Calculated properties

* Ga2Al2SbAs3(11-20) [No. 160], 8.3 Å thick film: DFT (PBE) IP 5.0 eV
* KO3Br [No. 160]: r2SCAN+D3(BJ)-ATM calculated minimum direct energy gap 4.119 eV
* Sb2Se3 [No. 62]: r2SCAN+D3(BJ) harmonic mean of the directional hole effective masses 0.425 mₑ
* quartz (SiO2) [No. 154], (0001) surface plane, 7.3 Å thick film: PBEsol+D3 calculated minimum direct energy gap 3.837 eV [expt.: bulk SiO2 (P42/mnm): optical gap = 8.75 eV (single crystal, 290 K, optical absorption threshold)]
* GaInPSb(11-20) [No. 160], 6.4 Å thick film: DFT (PBE) IP 4.8 eV
* Ni3Cu2Al5 [No. 123]: DFT (PBE) E_f -0.5 eV atom⁻¹
* ZrSSe [Imma], (110) surface, 8.0 Å film: RPBE electron affinity (EA) 4.9 eV
* SnGeSi4O12 [No. 5]: rigid-ion Morse (force field) vt (polycrystal) 2.700 km/s, Debye temperature derived from elastic moduli 365.4 K
* CoCuSi2 [Pmc21]: DFT (PBEsol) V/N 12 Å^3/atom
* Ga3Sb2As [No. 44], neutral H in an interstitial position (H_i), relative to the pure elements, supercell of 30 atoms: SevenNet-l3i5 (machine-learned potential) E_form 0.7 eV
* As4S2Se2BrCl3 [No. 6]: DFT-LDA electron effective mass 0.37 mₑ
* Mg4SiGe [R-3m]: DFT (PBE) E_f -0.2 eV atom⁻¹